- InSbSe3 (Cmc21, no. 36), uniaxial strain ε = -1.5% along [100]: r2SCAN+D3(BJ) elastic strain energy 1.445 meV atom⁻¹, tension-positive uniaxial stress -1.169 GPa
- C11b Cr2Al (I4/mmm), +1.6% biaxial strain in the (110) plane: DFT-PBEsol computed bandgap energy 0.00 eV
- InLiSi2O6 (C222, no. 21): DFT-HSE06 density 3.168 g/cm^3, average nearest-neighbor distance 1.690 Å, lattice constant a 5.442 Å, b lattice parameter 9.556 Å, c-axis length 5.521 Å, average distance from the In site to its 4 nearest neighbors 2.023 Å
- Al9Pt2Sr (P6/mmm, no. 191): DFT-HSE06 min. optical phonon freq. at Γ (imag. as negative) -101.4 cm⁻¹
- SrAuO2 (R-3m): SevenNet-0 (machine-learned potential) highest Gamma-point phonon wavenumber of the calculated cell 564.3 cm⁻¹
- Hg2CdZnTe4 (I-4): PET-OMAD-S (machine-learned potential) E_f -0.26 eV/atom
- PtSeTe (P-3m1, no. 164), uniaxial strain ε = -1.5% along [1-100]: HSE06+D3(BJ) V/N 20.8 Å^3/atom
- Al4IrRh3 (P4/mmm, no. 123): DFT-r2SCAN V/N 13.3 Å^3/atom
- MgScZr2C (P4/mmm): PET-OMAD-S (machine-learned potential) V/N 18.7 Å^3/atom
- CaLi2O2 (P-3m1, no. 164): DFT-HSE06 computed bandgap energy 6.30 eV
- BiAu2K3CsSb (Pm, no. 6): DFT-PBEsol GH 6.93 GPa, E_Hill 18.30 GPa, highest Gamma-point phonon wavenumber of the calculated cell 173.1 cm⁻¹, mixing enthalpy with respect to Pm CsK3Au2Sb2 and Pm CsK3Au2Bi2 1.227 meV atom⁻¹, Poisson's ratio (Hill) 0.321, speed of sound (longitudinal, polycrystalline) 2.150 km s⁻¹
- RbIO3 (Pmn21), on the lattice of CsIO3: HLE17 median optical transition energy E_med 7.390 eV
- Cs2SiCl6 (Fm-3m, no. 225): B3PW91 computed lowest direct band-gap energy E_dir 5.179 eV
- half-Heusler SnAuSc (F-43m, no. 216): LDA (VWN) computed bandgap energy 0.16 eV
- BVO4 (I41/amd, no. 141), at the lattice parameters of BTaO4: DSH computed bandgap energy 2.15 eV
- bismuth oxyselenide (Bi2O2Se) (Immm, no. 71): MACE-MPA-0 (machine-learned potential) E_f -0.99 eV/atom [experiment: Bi2O2Se (I4/mmm): formation enthalpy -438 kJ/mol (give or take 0.035, at 298 K, from decomposition pressures)]
- Cr2Ni (Fmmm): DFT-HSE06 (remark: without LO-TO splitting) maximum zone-center phonon frequency (no LO-TO splitting) 342 cm⁻¹
- SnIn2S (I-42d, no. 122), uniaxial strain ε = +2.25% along [110]: DFT-PBEsol min. optical phonon freq. at Γ (imag. as negative) 37.42 cm⁻¹
- CoY (P21/m, no. 11): DFT-r2SCAN lattice constant a 4.132 Å, b lattice parameter 3.866 Å, c-axis length 5.441 Å, density 6.105 g/cm^3, average nearest-neighbor distance 2.527 Å, average distance from Y to its 7 nearest neighbors 2.958 Å
- CdRb2O2 (Ibam, no. 72), at the lattice parameters of Rb2ZnO2: AM05 computed lowest direct band-gap energy E_dir 1.785 eV
- Nb2HfO7 (Pa-3, no. 205): DFT-PBEsol E_f -2.88 eV/atom
- Hg2OTe (I-42d): SevenNet-l3i5 (machine-learned potential) (remark: doubtful: it relaxed to a cell whose proportions differ from the given one's by over 8%) V/N 25.6 Å^3/atom
- Al2YSc2N5 (R3m, no. 160), ε_biax = +3% in the (0001) plane, all other strains zero: HISS min. optical phonon freq. at Γ (imag. as negative) 60.93 cm⁻¹
- ErCu4In (F-43m): DFT-HSE06 computed bandgap energy 0.00 eV